rock-salt SrTe in Fm-3m; HSE06+D3; unit-cell parameter a: 6.563 Å; vs experiment: a = 6.66 Å (NaCl type, 298 K)
alpha-strontium metatantalate; vdW-DF2; enthalpy of formation: -3.4 eV per atom
CsBi4Te6 in C2/m; AM05; volume per atom: 37 Å³ per atom; vs experiment: volume = 36.49 Å³/atom (293 K, diffraction)
CsCl-type HfCo; AM05; unit-cell parameter a: 3.104 Å; vs experiment: a = 3.164 Å (CsCl type)
GdCOB in Cm, no. 8; r2SCAN+D4; spin magnetic moment of Gd: 6.84 μ_B
ScAu in Pm-3m; r2SCAN+D4; enthalpy of formation: -0.9 eV per atom; vs experiment: formation enthalpy = -152 kJ/mol
β-Ag₈SnSe₆; HSE06+D3 (remark: it relaxed far from the starting structure); calculated min. direct gap: 0.86 eV; vs experiment: band gap = 0.83 eV (optical absorption edge)
HfRh in Pm3̄m, no. 221; PBE+D3; enthalpy of formation: -0.8 eV per atom; vs experiment: formation enthalpy = -192 kJ/mol (give or take 0.023)
perovskite potassium nickel trifluoride in Pm3̄m, no. 221; revPBE+D3; aggregate shear modulus: 39.0 GPa; polycrystalline Young's modulus E: 99.0 GPa; isotropic Poisson's ratio: 0.270; C11: 136 GPa; C12: 39.9 GPa; C13: 39.9 GPa; vs experiment: shear modulus = 45.6 GPa (VRH average of elastic constants of Rousseau et al.), Poisson's ratio = 0.273 (perovskite, 298 K, Hill average of measured single-crystal constants, ultrasonic pulse)
cadmium silicon phosphide chalcopyrite; OFR2; enthalpy of formation: -0.2 eV per atom; vs experiment: formation enthalpy = -108.8 kJ/mol
CsLu₇S₁₁ in Cmce, no. 64; B3LYP; enthalpy of formation: -2.3 eV per atom
zircon-type scandium phosphate; HSE06+D3; calculated band-gap energy: 6.8 eV; vs experiment: band gap = 7.2 eV